Calculated properties

## tetragonal MoSiC₂ (P4̄m2)
DFT-LDA results
remark: without LO-TO splitting
highest optical phonon frequency at Γ: 728 1/cm

## Hf2MoTiO8 (C222)
r2SCAN meta-GGA results
mean atomic volume: 13 Å^3/atom

## tetragonal manganese platinum nickel nitride Mn₂PtNiN (P4/mmm), at 10 GPa
TM results
magnetization M: 1.5 Bohr magnetons per atom

## rhombohedral bismuth lanthanum indium oxide Bi₂LaInO₆ (R3)
MACE-MPA-0+D3(BJ) (machine-learned potential) results
formation enthalpy: -2.1 eV/atom

## C10H8Cl2CuI2N2 (P-1), +1.5% uniaxial strain along [100]
r2SCAN-L results
highest spin moment of any atom: 0.539 μ_B

## tetragonal Ti-Au-Al compound Ti₂AuAl (I4/mmm)
MACE-MPA-0 (machine-learned potential) results
wavenumber of the lowest-lying optical phonon at the Brillouin zone centre (negative if imaginary): 123.0 1/cm

## tetragonal Ta-Ru-Al compound TaRu₅Al₄ (P4/mmm)
DFT-LDA results
density of states within about 0.2 eV of the Fermi energy: 0.599 states/eV per atom

## tetragonal ordered In₀.₂Al₀.₈P₀.₄As₀.₆ (I4̄m2)
r2SCAN+SOC results
remark: doubtful
average electron effective mass: 0.40 m_0

## SrPbCl6 (R-3)
r2SCAN meta-GGA results
single-crystal elastic constant C33: 55.79 GPa
single-crystal elastic constant C44: 8.86 GPa
polycrystalline Poisson's ratio ν (Hill average): 0.265

## triclinic lithium tin chloride LiSn₂Cl₅ (P1), +2% biaxial strain in the (001) plane
r2SCAN-L results
remark: doubtful
hole effective mass (harmonic mean over directions): 1.246 m_0

## α-Al₄SiC₄, -1% uniaxial strain along [0001]
r2SCAN meta-GGA results
mean atomic volume: 11 Å^3/atom
measured: unstrained Al4SiC4 (P63mc): volume = 11.20 Å³/atom (298 K, diffraction)

## orthorhombic barium strontium hafnium sulfide BaSrHfS₄ (Cmmm)
M08-HX results
calculated minimum vertical band gap: 3.949 eV

## tetragonal calcium tantalum oxide Ca₂TaO₄ (I4/mmm)
HSE06 hybrid DFT results
calculated band-gap energy: 0.0 eV

## W3Au (Pm-3n), -0.8% uniaxial strain along [111]
r2SCAN meta-GGA results
mean atomic volume: 16 Å^3/atom

## rhombohedral lanthanum gallium oxide (R3̄c)
HSE06 hybrid DFT results
calculated band-gap energy: 5.5 eV
measured: LaGaO3 (orthorhombic perovskite, Pnma): band gap = 4.4 eV

## rhombohedral Hf₂Zr₂C₃N (R3̄m)
r2SCAN meta-GGA results
mean atomic volume: 13 Å^3/atom